Computed values

Experiment gives Pt2Si (I4/mmm) a volume of 15.49 Å³/atom (diffraction). β-Pt2Si was studied in HSE06 hybrid DFT, where its cell volume per atom equals 14.4 Å^3/atom.
tetragonal Ta2ZrTiGe2 (I4mm, No. 107) was studied in PET-MAD-S 1.6 (machine-learned potential), where its softest optical mode frequency at q = 0 (negative if unstable) equals 107.1 cm-1.
orthorhombic AuLaOS (Cmme, No. 67) was studied in r2SCAN meta-GGA (remark: doubtful), where its average electron effective mass equals 0.37 m₀.
Within HSE06 hybrid DFT, Al2B3N5 (Imm2) is found to have a calculated lowest direct bandgap of 4.612 eV.